Calculated properties

[DFT (r2SCAN)] V2MoO8 (Cmm2), +2% biaxial strain in the (001) plane (remark: doubtful: two programs disagree under PBEsol): lattice parameter c = 4.021 Å, shortest center-to-vertex distance in the V coordination polyhedron = 1.584 Å, lattice strain perpendicular to the (001) planes = -2.970 %; vs experiment: V2MoO8 (Cmm2): a = 3.62, b = 19.4, c = 4.13 Å (diffraction, on the paper's own axes)
[DFT (r2SCAN)] Li2AgAsS4 (I-42m), +3% biaxial strain in the (100) plane: lattice parameter c = 10.74 Å, calculated density = 3.166 g/cm^3, mean nearest-neighbour distance = 2.300 Å, shortest center-to-vertex distance in the As coordination polyhedron = 2.189 Å, maximum first-shell bond length around arsenic = 2.189 Å, lattice strain perpendicular to the (100) planes = -3.654 %